{"compound": "PbSnSeTe", "space_group": "Pmm2", "method": "r2SCAN", "V/N [Å^3/atom]": 31.4}
{"compound": "tetragonal CaMgSi", "space_group": "P4/nmm", "method": "HSE06", "calculated smallest valence-to-conduction band gap at the same k-point [eV]": 0.486, "measured": "CaMgSi (Pnma): band gap = 0.26 eV (photoemission)"}
{"compound": "monoclinic Y2TeSeF2", "space_group": "C2/m", "system": "-0.5% biaxial strain in the (010) plane", "method": "r2SCAN", "V/N [Å^3/atom]": 22.7}
{"compound": "trigonal InAl2NAs2", "space_group": "P3m1", "system": "+3% biaxial strain in the (0001) plane", "method": "PET-OMAD-S (machine-learned potential)", "E(ε) − E(0) [meV atom⁻¹]": 17.80, "mean in-plane normal stress in the tension-positive convention [GPa]": 4.538}